Simulation summary

* Ta7Pt in I4/mmm: MACE-MPA-0 (machine-learned potential) lowest optical phonon at the zone centre (negative if imaginary) 86.60 cm⁻¹
* Heusler GdAg2In, +6.75% shear strain between [110] and [001]: HSE net moment 1.79 μB/atom
* Ba2Sc2O5 in P4/mmm, at 9 GPa: r²SCAN (remark: doubtful) hole mass (harmonic mean over directions) 1.165 m_e
* Rh3Cd2In in P4/mmm: r²SCAN bulk modulus 159 GPa
* ZrTa4Mo in Amm2, -3% biaxial strain in the (010) plane: SCAN+rVV10 density of states within about 0.2 eV of the Fermi level 1.273 states/eV per atom
* Zn2OCl2 in Fddd: GGA-PBEsol volume 16.6 Å³/atom
* Pb2CdO2I2 in C2/m: r²SCAN+rVV10 (remark: doubtful) mean electron mass 0.44 m_e
* wolframite-type indium orthovanadate in P2/c, +0.8% biaxial strain in the (001) plane: GGA-PBEsol volume 11.1 Å³/atom; vs expt.: unstrained InVO4 (Cmcm): volume 13.53 Å³/atom (diffraction)